Calculated properties

PtCuO4 [I41md]; PET-OMat-S (machine-learned potential); lowest zone-centre optic mode frequency (negative when imaginary): -48.55 cm-1
MnPb2 [#140]; DFT (LDA) (remark: not the ground state); theoretical band gap: 0.00 eV
HfTi2PdNi3P4 [#6], at a pressure of 2 GPa; DFT (r2SCAN); mean atomic volume: 14.0 Å³/atom
Ge2ZrF8 [#12], +1% [010] uniaxial strain; mBEEF; theoretical band gap: 4.71 eV
Co4Ga [#87], (001) plane strained biaxially by -3.6%; optB88-vdW+SOC; magnetic moment: 0.97 μB per atom
Ag2Cd2InGa [Pm], +2.4% biaxial strain in the (001) plane; DFT (PBEsol); mean atomic volume: 19.8 Å³/atom
Ru7Co [Fm-3m], -0.8% biaxial strain in the (001) plane; HSE12; mean atomic volume: 12.7 Å³/atom
SrIr2O6 [#162], +0.75% [0001] uniaxial strain; DFT (r2SCAN); magnetic moment: 0.23 μB per atom
Pb2CdSSe2 [I4mm]; DFT (r2SCAN); mean atomic volume: 26.6 Å³/atom
MoPtB2 [#62]; DFT (r2SCAN); enthalpy of formation: -0.27 eV atom⁻¹
Ru7Rh2Ni [P3m1], -4.5% biaxial strain in the (0001) plane; DFT (r2SCAN); D(E) averaged from about 0.2 eV below to about 0.2 eV above EF: 0.946 states/eV per atom; energy relative to the unstrained structure: 126.8 meV per atom; mean in-plane stress σ∥ (positive = tensile): -37.63 GPa
InGaAl3Sb5 [Cm], +0.8% biaxial strain in the (001) plane; r2SCANh; theoretical lowest direct bandgap: 1.421 eV
Ag2Cu2Al [#44]; DFT (r2SCAN); D(E) averaged from about 0.2 eV below to about 0.2 eV above EF: 0.257 states/eV per atom
Nb5Pb [#65]; PET-MAD-S 1.6 (machine-learned potential); bulk modulus K: 139 GPa
ScRhPtSn [#119]; PET-OMAD-S (machine-learned potential); modulus of rigidity (Hill average): 61.61 GPa; isotropic Young's modulus in the Voigt–Reuss–Hill (VRH) scheme: 163.7 GPa; elastic constant C11: 216.7 GPa; elastic constant C12: 120.2 GPa; elastic constant C13: 135.5 GPa; elastic constant C33: 217.3 GPa
Hf4MgGaN2 [#187]; DFT (PBEsol); enthalpy of formation: -1.11 eV atom⁻¹
GeSe [P63/mmc], -1.2% biaxial strain in the (10-10) plane; MACE-MPA-0 (machine-learned potential); mean atomic volume: 22.9 Å³/atom [experimental value: unstrained GeSe (Pnma): volume 22.57 Å³/atom (diffraction)]
Ni8Si [#139]; PBEsol+DMFT; highest long-lived on-site d-electron moment in the paramagnetic (PM) phase: 0.198 μ_B; highest instantaneous on-site magnetic moment of the d electrons: 1.027 μ_B; quasiparticle mass renormalisation: 1.846
ordered In0.6Ga0.4Sb [#119], sheared by +1.5% between the [110] and [001] axes; DFT (r2SCAN); nearest-neighbor distance averaged over all atoms: 2.738 Å; distance from indium to the closest atom in its first coordination shell: 2.810 Å; longest In–X distance (X = first-shell neighbor): 2.826 Å
stannite copper cadmium tin sulphide, -0.5% [100] uniaxial strain; hybrid DFT (HSE06); theoretical band gap: 1.25 eV [experimental value: unstrained Cu2CdSnS4 (stannite, I-42m): band gap 1.29 eV (direct)]
CdCoF5 [#71], spin-restricted; DFT (PBEsol); D(E) averaged from about 0.4 eV below to about 0.4 eV above EF: 0.873 states/eV per atom
Li2HCl [#166], (0001) plane strained biaxially by +2%; vdW-DF-cx; harmonic mean of the directional hole effective masses: 0.850 mₑ; energy relative to the unstrained structure: 2.514 meV per atom; mean in-plane stress σ∥ (positive = tensile): 1.558 GPa
ZrTaNb [#156], (0001) plane strained biaxially by -3.6%, remaining dimensions unchanged; WC; reflectivity R(λ = 589 nm): 62.26 %; n(589 nm): 2.176; imaginary refractive index (589 nm): 3.603; n(193 nm): 1.022; imaginary refractive index (193 nm): 2.914
Ag2SbInTe4 [#5]; DFT (r2SCAN); mean atomic volume: 35.7 Å³/atom
ZrTaAg8 [#12]; DFT (PBEsol); theoretical band gap: 0.00 eV
ordered AsSbSe1.5Te1.5 [#6]; DFT (r2SCAN); mean atomic volume: 28.0 Å³/atom
La2Ni4InSi3 [P-4m2], -1.5% uniaxial strain along [100]; BEEF-vdW; D(E) averaged from about 0.2 eV below to about 0.2 eV above EF: 0.710 states/eV per atom; energy relative to the unstrained structure: 1.562 meV per atom; σ (uniaxial, tension positive): -1.666 GPa
ytterbium(II) selenide [#221], at the lattice parameters of PuSe; DFT (r2SCAN) (remark: without LO-TO splitting); highest Γ-point phonon frequency: 71 cm-1
ordered PbZr0.5Hf0.5O3 [#99]; DFT (r2SCAN); electron effective mass: 0.33 mₑ
SnGe3Si6 [R3m]; rSCAN (remark: doubtful: it includes the strain energy of another functional's geometry); enthalpy of formation: 0.07 eV atom⁻¹
ordered MgIn1.5Ga0.5O4 [#166]; DFT (r2SCAN); enthalpy of formation: -2.20 eV atom⁻¹
Zr2CrWTa4C8 [P-1]; DFT (PBEsol); D(E) averaged from about 0.4 eV below to about 0.4 eV above EF: 0.350 states/eV per atom; spin polarization near the Fermi level: 1.67 %; largest atomic spin magnetic moment: 1.750 μ_B